Simulation summary

PBEsol on HSE06 bands+SOC predicts that NbRhGe (F-43m, #216) (+0.5% uniaxial strain along [110]) has an isotropically averaged electron mobility μe at room temperature of 897.7 cm²/(V s), an electron mobility along the stress direction at room temperature of 891.8 cm²/(V s), a μn (⊥ stress, avg., 300 K) of 900.6 cm²/(V s), a 300 K hole mobility μp, avg. over crystal directions of 263.7 cm²/(V s), a hole mobility parallel to the applied stress at room temperature of 296.4 cm²/(V s) and a mean transverse hole mobility μh (⊥ loading axis, T = 300 K) of 247.3 cm²/(V s). HSE06+D3(BJ) predicts that VTe2 (P-3m1) (+2.4% shear strain between [1-100] and [0001]) has a magnetic moment per atom of 0.48 Bohr magnetons per atom. SevenNet-0 (machine-learned potential) gives Mg3BeN2O (P4/mmm, #123) a lowest q = 0 optical phonon frequency ν_opt (minus sign if imaginary) of 159.8 1/cm. HSE06 hybrid DFT gives Ti2V2Ru (R-3m, #166) an E_form of -0.25 eV per atom. DFT-LDA gives V6CuAu (Pm-3) a maximum local spin moment of 0.000 Bohr magnetons. PBEsol+DMFT gives Hf2TiC3 (I4/mmm, #139) (on the lattice of Hf2ZrC3) a largest paramagnetic-state d-shell local moment at long times of 0.000 Bohr magnetons, a largest instantaneous d-electron local moment of 1.471 Bohr magnetons and a m*/m_band of 1.020. PBEsol+SOC predicts that TiV2Mo9 (Immm, #71) has a calculated band gap of 0.00 eV. r2SCAN meta-GGA predicts that WCrO4 (Immm, #71) has a volume per atom of 10.5 Å3/atom. SevenNet-0+D3(BJ) (machine-learned potential) gives ZnSeSC2O6F6 (R3, #146) a volume per atom of 13.5 Å3/atom. DFT (PBEsol) gives wurtzite cadmium selenide (at 4 GPa) a volume per atom of 26.5 Å3/atom. Experimentally, CdSe (P63mc) at ambient pressure has a volume of 28.05 Å³/atom (diffraction). HSE06 hybrid DFT gives SrAg2PbCl6 (R-3, #148) (at 1.5 GPa) a calculated minimum vertical band gap of 4.819 eV. MACE-MPA-0 (machine-learned potential) predicts that Pb3Se2Te (P2_1/m, #11) has an E_form of -0.52 eV per atom. TPSS predicts that BaMnZnF6 (P312, #149) has a magnetic moment per atom of 0.56 Bohr magnetons per atom. r2SCAN+rVV10 gives Ni4AlGe3 (Im-3m, #229) a volume per atom of 12.1 Å3/atom. LAK predicts that TaNbWAg3 (Pm, #6) has a DOS within ~0.2 eV of EF of 0.817 states/eV per atom. HSE06+D3(BJ) predicts that MgSnS3 (R-3, #148) has a me* of 0.64 m0. DFT (PBEsol) gives PdPtAuCu2 (Cm, #8) (at 5 GPa) a volume per atom of 13.6 Å3/atom. mTASK predicts that Bi5SbWO12 (P1, #1) (+1.5% biaxial strain in the (010) plane) has a calculated band gap of 3.18 eV. HSE06 hybrid DFT gives TaV3C4 (Pm-3m) a longitudinal wave velocity of the polycrystalline aggregate of 8.961 km/s, a transverse wave speed cT in a polycrystalline solid of 5.482 km/s and a Debye temperature ΘD from the average sound velocity of 854.2 K. r2SCAN meta-GGA gives LaIr (P63/mmc) a DOS within ~0.2 eV of EF of 0.350 states/eV per atom, a mean carrier speed at the Fermi energy of 4.873 10⁵ m/s, a polarization-averaged intraband plasma energy of 3.273 eV, a bare in-plane plasma frequency ωp,ab of 3.149 eV, a bare c-axis plasma frequency ωp,c of 3.508 eV and an orientationally averaged ρλ figure of merit of 26.83 10⁻¹⁶ Ω m². HSE06 hybrid DFT predicts that Cs2GaScO4 (P2/m, #10) has a volume per atom of 15.3 Å3/atom. PET-OMat-S+D3(BJ) (machine-learned potential) gives InGaSe2I2 (Cm, #8) (+1.5% biaxial strain in the (010) plane, other dimensions held) a lowest q = 0 optical phonon frequency ν_opt (minus sign if imaginary) of 13.29 1/cm. DFT (PBEsol) predicts that AgHg2GaS4 (I-42m, #121) (+2% biaxial strain in the (001) plane) has a lowest q = 0 optical phonon frequency ν_opt (minus sign if imaginary) of 29.18 1/cm. AM05 predicts that tristrontium tungstate (C2/m, #12) has a hole eff. mass (directional harmonic avg.) of 2.574 m0. PET-OMat-S (machine-learned potential) gives hcp Co (P63/mmc) (+2% uniaxial strain along [1-100], other dimensions held) (remark: without LO-TO splitting) a highest optical phonon frequency at Γ of 258 1/cm. r2SCAN-L gives Ra2TlTaO6 (Fm-3m, #225) a me* of 0.34 m0. r2SCAN+SOC predicts that BaCaPt2N2 (P-4m2, #115) has a DOS within ~0.2 eV of EF of 0.297 states/eV per atom. HSE12s predicts that Sc3CoAl3Ga2 (P-62m, #189) has a DOS within ~0.2 eV of EF of 0.325 states/eV per atom. r2SCAN meta-GGA gives wurtzite cadmium telluride (+1% uniaxial strain along [0001]) a strain energy of 0.596 meV per atom and a uniaxial stress (tension positive) of 0.543 GPa. DFT (PBEsol) predicts that CdAlGaSe3Te (P1, #1) (+1.5% biaxial strain in the (100) plane) has a strain energy of 2.482 meV per atom and a mean in-plane stress σ∥ (positive = tensile) of 0.966 GPa. MACE-MPA-0 (machine-learned potential) predicts that Ba3CaFe2O9 (P-3m1, #164) (remark: not the ground state) has an elastic modulus C44 of 40.90 GPa, a maximum zone-centre phonon frequency ω_max of the modelled cell of 558.1 1/cm, a ν_VRH of 0.288, a longitudinal wave velocity of the polycrystalline aggregate of 5.163 km/s, a transverse wave speed cT in a polycrystalline solid of 2.815 km/s and a Debye temperature ΘD from the average sound velocity of 386.5 K. r2SCAN meta-GGA predicts that palmierite-type barium orthovanadate (-1.5% biaxial strain in the (0001) plane, other dimensions held) has a calculated minimum vertical band gap of 4.397 eV. As measured, unstrained Ba3V2O8 (R-3m) has a band gap of 3.57 eV (powder, UV-vis diffuse reflectance).